Simulation summary

MACE-MPA-0 (machine-learned potential) run on Mg3Au3GaSb (magnesium gold gallium antimonide) [R3m] finished: lowest zone-center optical phonon frequency (negative if imaginary) = 14.90 cm^-1
DFT-PBE run on VW4Ge3Si7 [Cm] finished: calculated E_gap = 0.0 eV
DFT-PBEsol run on ferroelectric NaNO2, uniaxial [001] strain of -1.6% finished: calculated E_gap = 2.4 eV; vs measured: unstrained NaNO2 (Imm2): optical gap 3.22 eV (77 K, optical absorption onset)
DFT-PBE run on Fe2Ni2N (iron nickel nitride) [P4/mmm] finished: magnetic moment per atom = 1.3 Bohr magnetons per atom
DFT-PBEsol run on zinc-blende ZnS, uniaxial [111] strain of +1% finished: cell volume per atom = 19 Å^3/atom; vs measured: unstrained ZnS (F-43m): volume 19.09 Å³/atom (diffraction)
MACE-MPA-0 (machine-learned potential) run on NiAl9 [P-6m2] finished: cell volume per atom = 16 Å^3/atom
HSE06@PBE run on In4TeSeS2, freestanding sheet, +1% in-plane uniaxial strain perpendicular to the shortest lattice vector (remark: doubtful) finished: CBM depth below vacuum = 4.3 eV
MACE-MPA-0 (machine-learned potential) run on In2GaAlSe6 (indium gallium aluminum selenide) [R3] finished: lowest zone-center optical phonon frequency (negative if imaginary) = 38.90 cm^-1
PET-OMat-S (machine-learned potential) run on Rh-Co compound RhCo6 [Cmcm] finished: cell volume per atom = 12 Å^3/atom
DFT-PBE run on WMoO6 (tungsten molybdenum oxide), freestanding sheet, isotropic in-plane strain of +2% (remark: doubtful) finished: CBM depth below vacuum = 8.6 eV
DFT-PBEsol run on Sn4S3Te [R-3m], lattice parameters set to Ge4S3Te values finished: calculated E_gap = 0.0 eV
DFT-PBEsol run on PbAs2O6 [P-31m], at a pressure of 5 GPa finished: volumetric change = -3.855 %
MACE-MPA-0 (machine-learned potential) run on Cs-Bi compound Cs3Bi2 [C2/c], uniaxial [100] strain of +1% finished: elastic strain energy = 0.211 meV/atom, uniaxial stress (tension positive) = 0.122 GPa
DFT-r2SCAN run on TaPO5 [C2/c], (100)-plane biaxial strain: -2.4% finished: longest P–neighbour distance in the first coordination sphere = 1.534 Å, lattice strain perpendicular to the (100) planes = 0.420 %
DFT-PBE run on VPtSSe3 [P3m1] (remark: doubtful: it includes the strain energy of another functional's geometry) finished: formation enthalpy = -0.5 eV/atom
DFT-PBEsol run on Y-Pt-Zn compound Y2PtZn [P4/mmm], (001)-plane biaxial strain: +1% (remark: without LO-TO splitting) finished: top zone-centre optical mode = 189 cm^-1
DFT-r2SCAN run on Ca2RuO4 (calcium ruthenium oxide) [Cmce], +2% biaxial strain parallel to (001), zero out-of-plane strain finished: electronic DOS in a window of about ±0.4 eV centered on the Fermi energy = 0.222 states/eV per atom, spin polarisation near the Fermi level = -85.32 %, largest atomic spin magnetic moment = 1.461 μ_B, elastic strain energy = 10.09 meV/atom, average in-plane stress (σ_xx + σ_yy)/2 (tensile > 0) = 6.550 GPa; vs measured: Ca2RuO4 (Pbca): ordered moment 1.3 μB (for Ru, by neutron diffraction, on a powder)
DFT-PBE run on TiCrC (titanium chromium carbide) [P3m1], lattice parameters set to TiWC values finished: electronic DOS in a window of about ±0.2 eV centered on the Fermi energy = 0.902 states/eV per atom, mean magnitude of the group velocity on the Fermi surface = 1.809 10⁵ m/s, spin polarisation near the Fermi level = -43.20 %, largest atomic spin magnetic moment = 0.951 μ_B, direction-averaged ω_p = 3.029 eV, ħω_p,ab = 3.205 eV
rev-vdW-DF2 run on Bi4SeTe5 [R-3m] finished: cell volume per atom = 34 Å^3/atom
DFT-PBEsol run on Mg4Ga2O7 (magnesium gallium oxide) [P6_3/mmc], at a pressure of 4 GPa finished: volumetric change = -2.536 %
DFT-PBEsol run on PtCu [P4/mmm], at 3 GPa (remark: without LO-TO splitting) finished: top zone-centre optical mode = 247 cm^-1
SevenNet-l3i5 (machine-learned potential) run on BaCaTi2O6 (barium calcium titanium oxide) [Amm2] finished: formation enthalpy = -3.1 eV/atom
DFT-PBEsol run on MoGeC2 [P3m1], +1.5% uniaxial strain along [0001] finished: electronic DOS in a window of about ±0.2 eV centered on the Fermi energy = 0.432 states/eV per atom, elastic strain energy = 2.917 meV/atom, uniaxial stress (tension positive) = 5.015 GPa
DFT-PBEsol run on Ta-Mn-Fe compound TaMnFe [Amm2], uniaxial [100] strain of -3% finished: magnetic moment per atom = 0.1 Bohr magnetons per atom
r²SCAN+D3(BJ) run on W2Nb2SSe7 [P3m1] finished: crystal density = 7.537 g/cc, mean NN distance = 2.542 Å, unit cell dimension a = 3.357 Å, c lattice constant = 25.70 Å, ⟨d⟩ from the Nb site to its 6 NNs = 2.575 Å
PET-MAD-S 1.6 (machine-learned potential) run on SrAgSeF [P4/nmm] finished: cell volume per atom = 20 Å^3/atom
PET-OMat-S (machine-learned potential) run on Pd-Fe compound Pd3Fe [Pm-3m], lattice parameters set to Co3Fe values finished: G_VRH = 187.8 GPa, VRH-averaged elastic modulus E = 514.6 GPa, elastic stiffness coefficient c11 = 791.3 GPa, elastic stiffness coefficient c12 = 595.9 GPa, elastic stiffness coefficient c44 = 290.2 GPa, ν_H = 0.370
DFT-PBEsol run on Si-II, uniaxial [110] strain of -2.4% finished: mean lateral strain ε_lat = 0.503 %
DFT-PBEsol run on chalcopyrite CuAlTe2, uniaxial [110] strain of -1.2% finished: lowest zone-center optical phonon frequency (negative if imaginary) = 54.04 cm^-1
MACE-MPA-0 (machine-learned potential) run on Pb2CGe [P3m1] (remark: without LO-TO splitting) finished: top zone-centre optical mode = 443 cm^-1
vdW-DF-cx run on 1T-TiSe2 [P-3m1], -1% biaxial strain in the (0001) plane finished: lowest zone-center optical phonon frequency (negative if imaginary) = 140.5 cm^-1
DFT-PBEsol run on Sc-Ti-Co compound ScTiCo4 [F-43m], lattice parameters set to ScZrCo4 values finished: magnetic moment per atom = 0.4 Bohr magnetons per atom